formula & space group & case & experiment & functional & bulk modulus [GPa] \\
\hline
WN & Pnma, orthorhombic & - & WN (P-6m2): bulk modulus 342 GPa (powder, hydrostatic volume compression) & r2SCAN & 372 \\
CuPd5Cd2 & I4/mmm, tetragonal & - & - & SevenNet-l3i5 (machine-learned potential) & 133 \\
ordered In0.5Al0.5P0.75Sb0.25 & Cm, monoclinic & cell parameters taken from Ga2Al2P3Sb & - & MACE-MPA-0+D3(BJ) (machine-learned potential) & 107 \\
Sr2Pd4ZnSi3 & P-4m2, tetragonal & - & - & PBEsol & 105 \\